| crystal | symmetry | theory | remark | average volume per atom [Å^3/atom] | measured |
|---|---|---|---|---|---|
| C40 TaSi2 | P6422 | r²SCAN | - | 14 | volume 14.47 Å³/atom (diffraction) |
| Au3Sb | Pmmn | PET-OMat-S (machine-learned potential) | - | 20 | - |
| IrAl3 | P42/mnm | r²SCAN | - | 17 | - |
| Sr2ZnPAs | Cmc21 | r2SCAN+D3(BJ)-ATM | - | 26 | - |
| Ti2Mo2Ru | I4/mmm | GGA-PBEsol | - | 15 | - |
| Zr2TaTe6 | C2/m | rev-vdW-DF2 | - | 29 | - |
| CoCu5Sn6 | R-3 | PET-OMat-S (machine-learned potential) | - | 19 | - |
| Pt2TiPdSiGe | P4mm | r²SCAN | - | 16 | - |
| YScTe3 | P21/m | GGA-PBEsol | - | 31 | - |
| HfNbCoGe2 | C2/m | GGA-PBEsol | - | 15 | - |
| cubic BaSnO3 | Pm-3m | SevenNet-l3i5 (machine-learned potential) | - | 15 | volume 13.87 Å³/atom (diffraction) |
| Y5Ir4Ni | P4/mmm | r²SCAN | - | 20 | - |
| NaPrO2 | I41/amd | PET-OMat-S (machine-learned potential) | - | 16 | - |
| Mg5CdS6 | C2/m | GGA-PBEsol | - | 18 | - |
| K2NiF4-type Ca2SiO4 | - | GGA-PBEsol | - | 11 | Ca2SiO4 (P21/c): volume 14.02 Å³/atom (298 K, diffraction) |
| VMnFeCo | F-43m | SevenNet-l3i5 (machine-learned potential) | - | 12 | - |
| MgAlSbTe | Cm | WC | - | 32 | - |
| SnGe3S4Se4 | P222 | PET-MAD-S 1.6+D3(BJ) (machine-learned potential) | doubtful: it relaxed to a cell whose proportions differ from the given one's by over 8% | 29 | - |
| GaS | C2/m | PET-OMat-S+D3(BJ) (machine-learned potential) | - | 22 | GaS (P63/mmc): volume 21.57 Å³/atom (diffraction) |
| RuCoNiCu2Al5 | Amm2 | HSE | - | 13 | - |
| Y2CoIr2Rh | C2/m | DFT-LDA | - | 16 | - |
| double perovskite La2NiRuO6 | - | HSE | - | 12 | volume 12.25 Å³/atom (diffraction) |
| LaAgO | P4/nmm | GGA-PBEsol | - | 21 | - |
| Ca2Cu3 | P-3m1 | vdW-DF-cx | - | 23 | - |
| Ba4In2TeSe7 | P1 | PET-OMAD-S (machine-learned potential) | - | 31 | - |
| NbCrC2 | P4/mmm | GGA-PBEsol | - | 10 | - |
| ZrTaSi | P-62m | HISS | - | 18 | - |
| CoNi4Si10 | I4/m | SevenNet-l3i5 (machine-learned potential) | - | 13 | - |
| In5GaAsPSb4 | Cm | N12 | - | 31 | - |
| Fe3CoPt2Ni6 | Pm | GGA-PBEsol | - | 11 | - |
| Mn2Hg5 | P4/mbm | GGA-PBEsol | - | 20 | volume 20.39 Å³/atom (diffraction) |
| Zr2VSe6 | C2/m | rVV10 | - | 25 | - |